HSE06 hybrid DFT gives the (11$\bar{2}$0) HCoOCl surface (space group P6$_3$mc) (8.2 Å film) a surface energy per unit area of 0.3 J/m2.
DFT-LDA predicts that palmierite-type Nb$_2$Ba$_3$O$_8$ has a calculated maximum bandgap in the neighbourhood of the Fermi energy of 4.454 eV and a calculated electronic gap between occupied and empty levels of 4.454 eV.
HSE06 hybrid DFT gives $\mathrm{S_{Br}}$ in a sheet of Mn$_2$CdBr$_6$ (1 in 24) an E$_{vac}$ − E$_{CBM}$ of 6.1 eV.
HSE06 hybrid DFT predicts that $\mathrm{Al_{Zn}}$ (site 3 of 4) in Zn$_2$MgO$_3$ (space group Amm2) (1 in 8) has a calculated maximum bandgap in the neighbourhood of the Fermi energy of 2.540 eV and a calculated electronic gap between occupied and empty levels of 0.000 eV. As measured, Zn2MgO3 (alloy, P63mc) has a band gap of 3.99 eV (film, optical transmission).
r2SCAN meta-GGA gives $\mathrm{Mn_{Ni}}$ in IrNiCuS$_4$ (space group Imma) (1 in 4) (remark: doubtful: the cell isn't fully relaxed) a ΔE$_{sub}$ of -1.3 eV.
PBEsol+DMFT predicts that a neutral Fe vacancy in FeAlSi (space group I4mm) (27-atom cell) has a largest persistent d-electron local moment in the paramagnet of 0.643 Bohr magnetons and an instantaneous d-shell moment (maximum over sites) of 1.701 Bohr magnetons.
SOGGA gives $\mathrm{Ta_{Zr}}$ in ordered Hf$_{0.5}$Zr$_{0.5}$Ir$_2$Zn (space group P4/mmm) (1 in 4) (remark: doubtful) a mean density of states in a window of roughly ±0.4 eV centred on E$_F$ of 0.406 states/eV per atom.
DFT (PBEsol) predicts that Al$_2$Ge$_2$O$_7$ (space group C2/c) has a volume per atom of 12 Å^3/atom. Experiment gives it a volume of 11.39 Å³/atom (diffraction).
HSE06 hybrid DFT predicts that the (001) surface of PtGeSb (space group P21/c) (5.8 Å film) has a mean density of states in a window of roughly ±0.2 eV centred on E$_F$ of 0.161 states/eV per atom.
DFT (PBEsol) gives Co$_5$Zr (space group F$\bar{4}$3m) a mean density of states in a window of roughly ±0.4 eV centred on E$_F$ of 1.375 states/eV per atom, a degree of spin polarisation around E$_F$ of -68.06 % and a maximum atom-resolved spin moment of 1.655 Bohr magnetons.
HSE12s predicts that the (311) beta-Mg$_2$Si surface (22.9 Å film) has a calculated band gap of 0.4 eV. When bulk Mg2Si (anti-fluorite, Fm-3m) is measured, the band gap is 0.78 eV.
SCAN0 gives Co substituting for Ag in Ag2CdSnS3Se (space group Cm) (1 in 8) (remark: doubtful: the moment doesn't fit the electron count, so bands are partly filled on this k-mesh) a calculated maximum bandgap in the neighbourhood of the Fermi energy of 1.211 eV, a calculated electronic gap between occupied and empty levels of 0.000 eV, a net spin magnetization integrated over the cell of 3 Bohr magnetons and a maximum atom-resolved spin moment of 2.625 Bohr magnetons.
r2SCAN meta-GGA predicts that $\mathrm{Zn_{Sn}}^{0}$ in ordered Ba$_{0.5}$Sr$_{0.5}$ZnSi$_{0.5}$Sn$_{0.5}$ (space group P3m1) (24-atom cell) has a mean density of states in a window of roughly ±0.4 eV centred on E$_F$ of 0.344 states/eV per atom.
r2SCAN+SOC predicts that H$_3$GaNF$_3$ (space group C2) has a calculated maximum bandgap in the neighbourhood of the Fermi energy of 6.266 eV and a calculated electronic gap between occupied and empty levels of 6.266 eV.
DFT (PBEsol) predicts that $\mathrm{Y_{Ru}}^{0}$ in PdRuYSi$_2$ (space group I$\bar{4}$m2) (25-atom cell) has a mean density of states in a window of roughly ±0.4 eV centred on E$_F$ of 0.374 states/eV per atom.
r2SCAN meta-GGA gives $\mathrm{Bi_{Sn}}$ in Sn$_2$Rb$_2$O$_3$ (space group R$\bar{3}$m) (12.5% Bi) (remark: doubtful: the moment doesn't fit the electron count, so bands are partly filled on this k-mesh) a net spin magnetization integrated over the cell of 0.856 Bohr magnetons and a maximum atom-resolved spin moment of 0.166 Bohr magnetons.